Computed values

Task: estimate the SevenNet-l3i5 (machine-learned potential) result for Pb2HfNbO6 (No. 123).
Answer: volume per atom 14.2 Å³ per atom

Q: What does PBE+D3 give for stannite-type CZTS?
A: The E_form is -0.54 eV atom⁻¹.
In experiments on Cu2ZnSnS4 (I-4), the formation enthalpy is -468 kJ/mol (at 298 K, by reaction calorimetry from simple sulphides).

Q: What does PBEsol give for ordered Sn0.1Ge0.8Si0.1 (No. 8)?
A: The cell parameter a is 13.44 Å, the length of lattice vector b is 4.060 Å, the unit-cell edge length c is 9.925 Å, the density is 5.130 g/cc, the average nearest-neighbor distance ⟨d_NN⟩ is 2.450 Å and the β (conventional cell) is 119.5 degrees.

Task: estimate the PBEsol result for fcc antimony.
Answer: density of electronic states g(E) within roughly 0.2 eV on either side of the Fermi level 0.690 states/eV per atom

Q: What does PBEsol give for FeCoNi2B4 (No. 25) (shear strain of +4.5% between the [100] and [010] directions)?
A: The magnetization M is 0.15 μB per atom.

Task: estimate the PET-OMat-S (machine-learned potential) result for Cd3GaC (No. 221).
Answer: G_VRH 10.56 GPa, VRH Young's modulus 29.73 GPa, single-crystal elastic constant C11 69.27 GPa, single-crystal elastic constant C12 45.75 GPa, single-crystal elastic constant C44 9.83 GPa and Poisson's ratio (Voigt–Reuss–Hill average) 0.407

Task: estimate the PBEsol result for nickel antimonate (No. 162) (at the lattice parameters of NiAs2O6).
Answer: single-crystal elastic constant C44 110.0 GPa, highest spin magnetic moment among all atomic sites 1.558 μ_B, Poisson's ratio (Voigt–Reuss–Hill average) 0.361, longitudinal acoustic velocity (polycrystalline average) 7.603 km/s, polycrystalline shear wave velocity 3.541 km/s and θ_D from elastic constants 556.1 K
As measured, unstrained NiSb2O6 (P42/mnm) has an ordered moment of 1.6 μB (for Ni, 1.5 K, neutron powder diffraction).

Q: What does GFN1-xTB (tight binding) give for a sheet of MoSSe (in-plane ε_xx = ε_yy = +3%)?
A: The lowest zone-center optical phonon frequency (negative if imaginary) is 96.22 cm⁻¹.

Q: What does PBE give for tungsten trioxide (No. 221) (-1% equibiaxial strain in (110))?
A: The E_strained − E_unstrained is 3.886 meV atom⁻¹ and the half-trace of the in-plane stress tensor (compression negative) is -4.590 GPa.

Q: What does PBE+U give for NaLiFe2O4 (No. 74)?
A: The highest spin magnetic moment among all atomic sites is 4.280 μ_B.

Task: estimate the PBE result for Pb3Se2Te (No. 12).
Answer: volume per atom 31.6 Å³ per atom

Q: What does PET-OMat-S (machine-learned potential) give for TaVC2 (P3m1)?
A: The K_0 is 197 GPa.

Task: estimate the PET-MAD-S 1.6+D3(BJ) (machine-learned potential) result for Cd2Zn2S3Se (Pmm2).
Answer: K_0 66 GPa

Task: estimate the PBEsol result for CaZrCo4Si4 (No. 12) (ε_[010] = -2.25%, uniaxial).
Answer: maximum distance from Zr to its first-shell neighbors 3.093 Å and avg. transverse strain ε_T 0.701 %

Task: estimate the PBE result for AgCu2Al (No. 65).
Answer: cell parameter a 5.722 Å, length of lattice vector b 6.621 Å, unit-cell edge length c 2.998 Å, density 7.658 g/cc and average nearest-neighbor distance ⟨d_NN⟩ 2.652 Å

Task: estimate the GLLB-SC result for ordered Hf0.5Zr0.5Se2 (No. 11) (ε_[100] = -3%, uniaxial).
Answer: electron band mass 0.41 m_e

Q: What does PBE give for Fe2Au3Ni3 (No. 47)?
A: The density of electronic states g(E) within roughly 0.2 eV on either side of the Fermi level is 1.188 states/eV per atom, the spin polarization near the Fermi level is -73.48 % and the highest spin magnetic moment among all atomic sites is 2.903 μ_B.

Task: estimate the optB88-vdW result for InPbAsI2 (No. 187).
Answer: calculated band gap 0.00 eV

Task: estimate the PBEsol result for ordered Mg0.5Zn0.5O (No. 164).
Answer: orientationally averaged effective hole mass (harmonic average) 1.250 m_e

Q: What does PBE give for CdZnSn2O6 (R3) (+2.4% shear strain between [0001] and [11-20]) (remark: doubtful)?
A: The orientationally averaged effective hole mass (harmonic average) is 2.564 m_e.

Task: estimate the PBE result for AlAg (C2/m) (+0.5% biaxial strain in the (100) plane).
Answer: density of electronic states g(E) within roughly 0.2 eV on either side of the Fermi level 0.373 states/eV per atom, average v_F 9.323 10⁵ m/s, E_strained − E_unstrained 0.160 meV atom⁻¹ and half-trace of the in-plane stress tensor (compression negative) 0.288 GPa

Q: What does PBEsol give for MgCaO2 (No. 166) (-1% equibiaxial strain in (11-20))?
A: The orientationally averaged effective hole mass (harmonic average) is 0.863 m_e, the E_strained − E_unstrained is 2.218 meV atom⁻¹ and the half-trace of the in-plane stress tensor (compression negative) is -2.885 GPa.

Task: estimate the MACE-MPA-0 (machine-learned potential) result for KPbCl3 (Pm-3m).
Answer: lowest zone-center optical phonon frequency (negative if imaginary) -53.09 cm⁻¹

Q: What does GFN1-xTB (tight binding) give for SiGe7 (P3m1) (-3% uniaxial strain along [0001])?
A: The lowest zone-center optical phonon frequency (negative if imaginary) is 39.79 cm⁻¹.